Calculations on SrCaAu2Ga2 (P-3m1) with DFT-HSE06 yield a volume of 23.4 Å³/atom. Calculations on Ta3P5 (Cmcm) with DFT-PBEsol (remark: doubtful: this method may have relaxed the cell to another structure than the given one) yield a volume of 17.1 Å³/atom. With DFT-r2SCAN, we obtain for SrAg2GeS4 (I222) a volume of 22.6 Å³/atom. With AM05, we obtain for Hf4SiGe3 (Pm) a volume of 17.5 Å³/atom. With r²SCAN+SOC, we obtain for Au4In7Pd (P-43m) a volume of 22.7 Å³/atom. Calculations on HfMoTi2Si4 (Pm) with DFT-HSE06 yield a volume of 14.9 Å³/atom. With SevenNet-0 (machine-learned potential), we obtain for Ru3Sb (P6_3/mmc) a volume of 15.7 Å³/atom. With DFT-PBEsol, we obtain for barium aluminate (BaAl2O4) (C2) (ε_[001] = -2.4%, uniaxial) a volume of 14.7 Å³/atom. Experiment gives unstrained BaAl2O4 (P6322) a volume of 14.88 Å³/atom (diffraction). Calculations on PF3 (Ama2) with rVV10 yield a volume of 16.9 Å³/atom. With DFT (LDA), we obtain for ScZr3C (Pm-3m) a volume of 18.7 Å³/atom. Calculations on CdHg3S4 (P-43m) with DFT-r2SCAN yield a volume of 25.9 Å³/atom. With DFT-PBEsol, we obtain for BeCdSi2P4 (I-4) a volume of 18.6 Å³/atom. Calculations on CuAlSn (F-43m) with DFT-HSE06 yield a volume of 18.8 Å³/atom. With MACE-MPA-0 (machine-learned potential), we obtain for copper nitride (Cu3N) (Pm-3m) a volume of 13.9 Å³/atom. In experiments on it, the volume is 13.87 Å³/atom (diffraction). Calculations on boron monoselenide (BSe) (R-3m) (biaxially strained by +1% in the (0001) plane) with rev-vdW-DF2 yield a volume of 16.6 Å³/atom. Calculations on NaCaAlH6 (F-43m) with PET-OMAD-S+D3(BJ) (machine-learned potential) yield a volume of 9.3 Å³/atom. Calculations on Tl2H2I3Br (Fmm2) (+1% biaxial strain in the (001) plane) with DFT-HSE06 yield a volume of 34.8 Å³/atom. Calculations on rock-salt barium telluride (biaxially strained by -0.75% in the (001) plane) with DFT-r2SCAN yield a volume of 43.4 Å³/atom. In the lab, unstrained BaTe (Fm-3m) shows a volume of 42.62 Å³/atom (diffraction). With DFT-PBEsol, we obtain for EuPdGe3 (I4mm) a volume of 19.6 Å³/atom. Calculations on NaAlP2Se6 (C2) with rVV10 yield a volume of 25.0 Å³/atom. With DFT-PBEsol, we obtain for In2AlGaTe4 (P1) a volume of 29.5 Å³/atom. Calculations on MAX-phase Zr2GaC with DFT-PBEsol yield a volume of 16.6 Å³/atom. With DFT-r2SCAN, we obtain for Ga4N3P (Cm) a volume of 13.4 Å³/atom. With HSEsol, we obtain for AgNi5 (Pmmm) (remark: doubtful: the cell isn't fully relaxed) a volume of 12.1 Å³/atom. Calculations on alpha-titanium (biaxially strained by +2.4% in the (10-10) plane) with DFT-PBEsol yield a volume of 17.2 Å³/atom. In the lab, unstrained Ti (P63/mmc) shows a volume of 17.66 Å³/atom (diffraction). Calculations on CaLa2Zn (P4/mmm) (biaxially strained by +0.8% in the (100) plane) with DFT-r2SCAN yield a volume of 34.3 Å³/atom. Calculations on Ga4C3 (R-3m) with MACE-MPA-0 (machine-learned potential) yield a volume of 12.4 Å³/atom. Calculations on Hf3Rh6Zn2Ga (Immm) (external pressure of 10 GPa) with DFT-HSE06 yield a volume of 14.5 Å³/atom. Calculations on Zr6PtSb2 (P-62m) (+3.6% biaxial strain in the (11-20) plane) with MS-B86bl yield a volume of 22.8 Å³/atom. Calculations on Hg2Zn2Se3Te (P-4m2) with DFT (LDA) yield a volume of 26.0 Å³/atom. With MACE-MPA-0 (machine-learned potential), we obtain for Mg2Hg2Se3Te (R3m) (biaxially strained by -2% in the (11-20) plane) a volume of 30.2 Å³/atom. Calculations on OsSe2 (Pa-3) with DFT-r2SCAN yield a volume of 17.8 Å³/atom. In the lab, it shows a volume of 17.52 Å³/atom (diffraction).